{"compound": "rhombohedral calcium bromide (CaBr2)", "space_group": "R-3m", "system": "cell parameters taken from CaCl2", "method": "HSE06+D3(BJ)", "theoretical band gap [eV]": 5.1}
{"compound": "chalcopyrite copper gallium telluride", "method": "hybrid DFT (HSE06)", "density [g/cm³]": 5.832, "mean distance to the nearest neighbour [Å]": 2.607, "lattice constant a [Å]": 6.064, "lattice constant c [Å]": 12.03, "mean distance from Te to its 4 nearest neighbours [Å]": 2.619, "experimental value": "density = 5.99 g/cm³ (chalcopyrite), a = 6.024, c = 11.924 Å (X-ray diffraction)"}
{"compound": "cubic RuGaGe", "space_group": "F-43m", "method": "SevenNet-l3i5 (machine-learned potential)", "volume [Å³ per atom]": 17}
{"compound": "tetragonal AgHg2GaTe4", "space_group": "I-42m", "system": "+2.4% (001) biaxial strain, out-of-plane dimension fixed", "method": "DFT (r2SCAN)", "energy relative to the unstrained cell [meV/atom]": 10.31, "mean in-plane stress, positive in tension [GPa]": 1.944}
{"compound": "tetragonal MoCu2Ag", "space_group": "P4/mmm", "method": "MACE-MPA-0 (machine-learned potential)", "lowest optical phonon at the zone centre (negative if imaginary) [cm⁻¹]": 82.41}
{"compound": "trigonal MgLaNi2P2", "space_group": "P-3m1", "method": "DFT-PBEsol", "density of states within about 0.2 eV of the Fermi level [states/eV per atom]": 0.478, "shear modulus (Hill average) [GPa]": 62.28, "Young's modulus (Hill average) [GPa]": 160.1, "elastic constant C11 [GPa]": 245.7, "elastic constant C12 [GPa]": 80.37, "elastic constant C13 [GPa]": 91.59}
{"compound": "trigonal RbNaTeCl6", "space_group": "P312", "method": "r2SCAN+D3(BJ)", "mean electronic relative permittivity": 2.847, "long-wavelength refractive index (mean over directions)": 1.687, "birefringence (extraordinary less ordinary index)": -0.054}
{"compound": "pseudocubic Si3P4", "space_group": "P-43m", "method": "MACE-MPA-0 (machine-learned potential)", "formation energy [eV per atom]": -0.1}
{"compound": "hexagonal BaLaZn4", "space_group": "P6/mmm", "method": "AM05", "density of states within about 0.4 eV of the Fermi level [states/eV per atom]": 0.774}
{"compound": "monoclinic Ag3Au3Zn4", "space_group": "C2/m", "method": "SG4", "volume [Å³ per atom]": 16}
{"compound": "tetragonal CaRu2GeAs", "space_group": "I4mm", "system": "(100) in-plane biaxial strain of +0.5%", "method": "DFT-PBEsol", "density of states within about 0.2 eV of the Fermi level [states/eV per atom]": 0.554, "energy relative to the unstrained cell [meV/atom]": 0.560, "mean in-plane stress, positive in tension [GPa]": 1.003}
{"compound": "trigonal InGa5As3Sb3", "space_group": "P3m1", "system": "(0001) in-plane biaxial strain of +0.8%", "method": "PET-MAD-S 1.6 (machine-learned potential)", "remark": "without LO-TO splitting", "highest zone-center phonon [cm⁻¹]": 260}
{"compound": "hexagonal Na2AgInSe2", "space_group": "P-6m2", "method": "WC", "density of states within about 0.2 eV of the Fermi level [states/eV per atom]": 0.146}
{"compound": "trigonal Cd3HgSe2Te2", "space_group": "P3m1", "method": "PET-OMat-S (machine-learned potential)", "remark": "without LO-TO splitting", "highest zone-center phonon [cm⁻¹]": 172}
{"compound": "GaMoO4F", "space_group": "P4/nmm", "system": "at 12 GPa", "method": "r2SCAN+D3(BJ)-ATM", "volume [Å³ per atom]": 12}
{"compound": "tetragonal Ru2CuZn", "space_group": "P4mm", "method": "r2SCAN+rVV10", "bulk modulus [GPa]": 215}
{"compound": "trigonal Cd3Se2Te", "space_group": "P3m1", "system": "(0001) in-plane biaxial strain of +3%", "method": "SevenNet-0 (machine-learned potential)", "volume [Å³ per atom]": 33}
{"compound": "rhombohedral Ga7P3Bi2Sb2", "space_group": "R3m", "method": "DFT (r2SCAN)", "density [g/cm³]": 5.701, "mean distance to the nearest neighbour [Å]": 2.494, "lattice constant a [Å]": 4.175, "lattice constant c [Å]": 71.90, "mean distance from the Bi site to its 4 nearest neighbours [Å]": 2.670}
{"compound": "orthorhombic Ti2TaMo3", "space_group": "Cmmm", "system": "uniaxial [100] strain of +1%", "method": "EAM (force field)", "volume [Å³ per atom]": 17}
{"compound": "NiW3B4", "space_group": "Cm", "method": "HISS", "volume [Å³ per atom]": 10}
{"compound": "tetragonal CaPdPtGe2", "space_group": "I-4m2", "method": "DFT (r2SCAN)", "density of states within about 0.2 eV of the Fermi level [states/eV per atom]": 0.499, "Drude plasma energy (mean over directions) [eV]": 5.321, "Drude plasma energy (in the basal plane) [eV]": 5.264, "Drude plasma energy (along c) [eV]": 5.431, "resistivity times mean free path, ρλ (mean over directions) [10⁻¹⁶ Ω m²]": 11.57, "resistivity times mean free path, ρλ (in the basal plane) [10⁻¹⁶ Ω m²]": 10.96}
{"compound": "orthorhombic La2Pt4ZnAg3", "space_group": "C222", "system": "(100) in-plane biaxial strain of -2%", "method": "r2SCAN+SOC", "theoretical band gap [eV]": 0.0}
{"compound": "Pt4Si3Ge", "space_group": "Pm", "system": "-1% uniaxial strain along [001]", "method": "HISS+SOC", "theoretical band gap [eV]": 0.0}
{"compound": "Ca2Pd3Al", "space_group": "R-3m", "method": "DFT-PBEsol", "density of states within about 0.2 eV of the Fermi level [states/eV per atom]": 0.392, "shear modulus (Hill average) [GPa]": 39.92, "Young's modulus (Hill average) [GPa]": 105.2, "elastic constant C11 [GPa]": 168.8, "elastic constant C12 [GPa]": 55.76, "elastic constant C13 [GPa]": 61.22}
{"compound": "orthorhombic TaNbRh2Pt2Zn2", "space_group": "C222", "method": "SevenNet-l3i5 (machine-learned potential)", "formation energy [eV per atom]": -0.6}
{"compound": "trigonal Ga2AlPAs2", "space_group": "P3m1", "system": "pressurized to 2 GPa", "method": "GFN1-xTB (tight binding)", "volume [Å³ per atom]": 22}
{"compound": "NaCu3O2", "space_group": "P2", "method": "HISS", "theoretical smallest direct gap [eV]": 3.094, "hole mass (harmonic mean over directions) [m_e]": 1.256}
{"compound": "tetragonal CsRbLi2S2", "space_group": "P4mm", "method": "DFT (r2SCAN)", "formation energy [eV per atom]": -1.4}
{"compound": "orthorhombic ordered GaSe0.5S0.5", "space_group": "Pmn2_1", "method": "DFT (r2SCAN)", "remark": "doubtful: two programs disagree under PBEsol", "volume [Å³ per atom]": 25}
{"compound": "Ti4AlSn", "space_group": "C2/m", "method": "DFT-PBEsol", "density of states within about 0.2 eV of the Fermi level [states/eV per atom]": 0.787, "shear modulus (Hill average) [GPa]": 64.08, "Young's modulus (Hill average) [GPa]": 163.8, "Drude plasma energy (mean over directions) [eV]": 3.291, "resistivity times mean free path, ρλ (mean over directions) [10⁻¹⁶ Ω m²]": 17.17, "Poisson's ratio (Hill average)": 0.278}
{"compound": "Ir6Cd3Al2Ga", "space_group": "Cmmm", "method": "rev-vdW-DF2", "density of states within about 0.4 eV of the Fermi level [states/eV per atom]": 0.454}
{"compound": "tetragonal AgAuIn4", "space_group": "P4/mmm", "method": "PET-OMat-S (machine-learned potential)", "bulk modulus [GPa]": 46}